When In3Ga2PSb4 [R3m] is calculated with PET-OMAD-S (machine-learned potential), the V/N is 30.2 Å^3/atom.
When Sn2BiNbO6 [Pmm2] is calculated with PBEsol, the calculated smallest valence-to-conduction band gap at the same k-point is 1.735 eV.
When Sn3Ge2SiN8 [Pm] is calculated with PBE, the a-axis length is 8.271 Å, the b-axis lattice constant is 3.252 Å, the cell parameter along the c axis is 8.306 Å, the ρ is 5.359 g/cc, the mean nearest-neighbor separation is 1.896 Å and the angle β between the conventional lattice vectors a and c is 117.1 degrees.
We ran PBE on PdCo<sub>2</sub> intermetallic [P-3m1] and found that its V/N is 12.6 Å^3/atom.
We ran PBE on the tantalum vanadium oxide TaVO<sub>5</sub> [I4mm] and found that its V/N is 17.1 Å^3/atom. As measured, TaVO5 (Pnma) has a volume of 16.19 Å³/atom (diffraction).
We ran r2SCAN+D3(BJ) on AuCuSn<sub>2</sub> intermetallic [P-3m1] and found that its electronic density of states near the Fermi level (within about 0.2 eV) is 0.305 states/eV per atom and its ⟨v<sub>F</sub>⟩ is 12.08 10⁵ m/s.
We ran PBE+D3(BJ) on 1T-NbTe2 [P-3m1] (+1.5% biaxial strain in the (0001) plane) and found that its lattice strain Δd/d<sub>0</sub> of the (0001) planes is -1.071 %.
When the yttrium scandium indium nitride YSc<sub>3</sub>InN<sub>5</sub> [R3m] (+2.25% shear strain between [1-100] and [0001]) is calculated with PBEsol, the mean nearest-neighbor separation is 2.250 Å, the minimum first-shell distance around In is 2.261 Å and the maximum first-shell bond length around indium is 2.355 Å.
When α-Ga<sub>4</sub>GeO<sub>8</sub> is calculated with HSE06@PBE, the calculated E<sub>g</sub> is 4.07 eV.
When Li<sub>6</sub>NAs [P-6m2] is calculated with PET-OMat-S (machine-learned potential), the formation energy per atom is -0.44 eV per atom.
When a nanosheet of vanadium tin sulfide VSn<sub>2</sub>S<sub>6</sub> (+2% biaxial strain in its plane) is calculated with LDA, the magnetic moment per atom is 0.08 μB/atom.
When PbSb2O6-type SrSb<sub>2</sub>O<sub>6</sub> [P-31m] is calculated with PBE, the a-axis length is 5.353 Å, the cell parameter along the c axis is 5.464 Å, the ρ is 5.231 g/cc, the mean nearest-neighbor separation is 2.084 Å, the minimum first-shell distance around Sr is 2.580 Å and the maximum first-shell bond length around strontium is 2.580 Å. Experimentally, SrSb2O6 (P-31m) has a = 5.272, c = 5.366 Å.
We ran PET-OMat-S (machine-learned potential) on the lead germanide Pb<sub>5</sub>Ge<sub>11</sub> [P3m1] and found that its Hill-averaged shear modulus G<sub>H</sub> is 21.48 GPa, its Young's modulus (Voigt–Reuss–Hill average) is 55.07 GPa, its second-order elastic constant C<sub>11</sub> is 70.72 GPa, its second-order elastic constant C<sub>12</sub> is 30.47 GPa, its second-order elastic constant C<sub>13</sub> is 22.94 GPa and its second-order elastic constant C<sub>33</sub> is 84.36 GPa.
When the ruthenium cobalt nickel silicide RuCoNiSi<sub>6</sub> [P3m1] is calculated with r2SCAN, the formation energy per atom is -0.37 eV per atom.
When ordered Hf<sub>0.75</sub>Ti<sub>0.25</sub>Te<sub>2</sub> [P2/m] is calculated with PBE+D3(BJ), the a-axis length is 6.660 Å, the b-axis lattice constant is 3.836 Å, the cell parameter along the c axis is 12.95 Å, the ρ is 8.050 g/cc, the mean nearest-neighbor separation is 2.828 Å and the angle β between the conventional lattice vectors a and c is 90.16 degrees.
When GeC [R-3m] is calculated with GFN1-xTB (tight binding) (remark: without LO-TO splitting), the highest-frequency Γ mode without LO–TO splitting is 941 cm^-1.